DFT results

| compound | space group | case | theory | remark | result | experiment |
|---|---|---|---|---|---|---|
| tetragonal silicon tetrabromide (SiBr4) | I-42m, No. 121 | 2 GPa | r2SCAN+D3(BJ) | without LO-TO splitting | maximum zone-center phonon frequency (no LO-TO splitting) 479 cm⁻¹ | - |
| orthorhombic Fe2Pd4CuPt | Cmmm, No. 65 | 16 GPa | r2SCAN meta-GGA | - | maximum first-shell bond length around platinum 2.692 Å; relative change in volume ΔV/V0 -6.818 % | - |
| tetragonal BaNi2P4 | - | - | r2SCAN meta-GGA | - | cell volume per atom 17.5 Å3/atom | - |
| HfPb2GeO8 | Cmm2 | - | DFT (PBEsol) | - | K0 176 GPa | - |
| Nb3TiCN2 | Immm | - | r2SCAN meta-GGA | - | mass density 7.290 g/cm³; average nearest-neighbor distance 2.115 Å; a-axis length 4.367 Å; lattice parameter b 4.409 Å; unit-cell parameter c 8.674 Å; Ti-site bond length averaged over the 4 nearest neighbours 2.154 Å | - |
| trigonal PbCd2SSe2 | P-3m1, No. 164 | - | optB88-vdW | - | cell volume per atom 24.5 Å3/atom | - |
| rhombohedral sodium hexafluorobismuthate (NaBiF6) | R-3, No. 148 | - | DFT (PBEsol) | without LO-TO splitting | maximum zone-center phonon frequency (no LO-TO splitting) 543 cm⁻¹ | - |
| orthorhombic CaLaAg4 | Imm2, No. 44 | - | r2SCAN meta-GGA | - | softest optical mode frequency at q = 0 (negative if unstable) 60.21 cm⁻¹ | - |
| Pd4AgAl5 | P4/mmm | - | PET-OMat-S (machine-learned potential) | - | softest optical mode frequency at q = 0 (negative if unstable) 55.35 cm⁻¹ | - |
| trigonal ScInGa2N4 | P3m1, No. 156 | 3 GPa | DFT (PBEsol) | - | softest optical mode frequency at q = 0 (negative if unstable) 74.58 cm⁻¹; average κL at room temperature 49.18 W/(m·K); phonon thermal conductivity perpendicular to the c-axis at room temperature 61.01 W/(m·K); c-axis phonon thermal conductivity κph at room temperature 25.53 W/(m·K); average κL at room temperature (isotopically pure) 51.34 W/(m·K) | - |
| hexagonal BaRh3Sn2 | P6/mmm, No. 191 | - | r2SCAN meta-GGA | - | ħω_p (directional average) 4.326 eV; ωp (basal plane) 2.818 eV; Drude plasma energy ħω_p along the c axis 6.345 eV; ρ0λ averaged over transport directions 18.47 10⁻¹⁶ Ω m²; basal-plane ρλ 33.71 10⁻¹⁶ Ω m²; ρλ along the c-axis 9.703 10⁻¹⁶ Ω m² | - |
| monoclinic AcLaTl2Se2S2 | P2/m, No. 10 | applied [010]–[100] shear of +0.75% | HSE12 | - | computed minimum vertical band gap 2.932 eV | - |
| tetragonal CuAuGa2S4 | I-4, No. 82 | - | HLE17 | - | me* 0.18 m0 | - |
| HfCdGa2 | C2/m | - | r2SCAN meta-GGA | - | a-axis length 5.991 Å; lattice parameter b 5.987 Å; unit-cell parameter c 3.996 Å; mass density 9.971 g/cm³; average nearest-neighbor distance 2.908 Å; avg. distance from Cd to its 12 NNs 2.939 Å | - |
| monoclinic Rb4SiCN4 | C2/m, No. 12 | - | r2SCAN meta-GGA | - | average distance from the Rb site to its first coordination shell 3.074 Å | - |
| tetragonal K4OI2 | I4/mmm, No. 139 | - | r2SCAN meta-GGA | - | softest optical mode frequency at q = 0 (negative if unstable) 43.37 cm⁻¹ | - |
| tetragonal In2Al3PAs4 | I-4m2, No. 119 | 8 GPa | DFT (PBEsol) | doubtful | direction-averaged optical dielectric constant 10.18; orientationally averaged refractive index in the long-wavelength limit 3.191 | - |
| alpha-vanadium pentoxide | - | ε_biax = +0.5% in the (001) plane | HSE06 hybrid DFT | - | computed electronic band gap 3.35 eV | unstrained V2O5 (orthorhombic, Pmmn): optical gap 2.2 eV (single crystal, optical absorption edge) |
| tetragonal ScZrBi | P4/nmm, No. 129 | - | r2SCAN meta-GGA | - | cell volume per atom 24.4 Å3/atom | - |
| CuInTe2 | I-42d | - | BEEF-vdW | - | E_form -0.27 eV/atom | formation enthalpy -107.1 kJ/mol |
| monoclinic SrPb5Si2Cl4 | C2/m, No. 12 | - | HISS | doubtful: the cell and its end members may not have kept one structure | ΔE_mix vs. Immm Sr3SiCl2 and Immm Pb3SiCl2 -89.90 meV per atom | - |
| LN-type zinc metatitanate | - | - | PBEsol+U | - | computed minimum vertical band gap 3.730 eV | ZnTiO3 (R-3): band gap 3.06 eV |
| TiNbW2N4 | Amm2 | - | DFT (PBEsol) | - | softest optical mode frequency at q = 0 (negative if unstable) 167.7 cm⁻¹; λep 0.290; electronic mean free path at room temperature 8.554 nm | - |
| triclinic HfZr3O8 | P1, No. 1 | - | DFT (PBEsol) | - | cell volume per atom 11.2 Å3/atom | - |
| tetragonal TiNbCN | P4/mmm, No. 123 | - | PET-OMAD-S (machine-learned potential) | - | E_form -1.24 eV/atom | - |
| Zn2Hg2SeTe3 | P3m1 | - | HSE06 hybrid DFT | - | E_form -0.44 eV/atom | - |
| VPt5 | Cmmm | - | PBEsol+DMFT | - | maximum long-time d-shell magnetic moment in the paramagnetic phase 0.769 Bohr magnetons; largest instantaneous d-electron local moment 2.004 Bohr magnetons; quasi-particle mass in units of the bare band mass 1.312 | - |
| Sc2Cu2S2TeSe | Cm | - | HISS | - | directionally averaged hole effective mass (harmonic mean) 0.321 m0 | - |
| TaRhCu2 | I4/mmm | - | vdW-DF | - | cell volume per atom 14.6 Å3/atom | - |
| monoclinic dicopper tin trisulfide | - | 3 GPa | PET-MAD-S 1.6 (machine-learned potential) | - | cell volume per atom 19.2 Å3/atom | Cu2SnS3 (Cc) at ambient pressure: volume 20.06 Å³/atom (293 K, diffraction) |
| trigonal strontium metatantalate (SrTa2O6) | P-31m, No. 162 | - | HSE06+BSE | - | Eb^exc of the direct-exciton ground state 1.112 eV; lowest dipole-allowed exciton energy 4.459 eV; index of refraction at 589 nm (excitons included) 2.169 | - |
| monoclinic FeC2N2SeS | Cm, No. 8 | - | rVV10 | not the ground state | softest optical mode frequency at q = 0 (negative if unstable) 85.83 cm⁻¹ | - |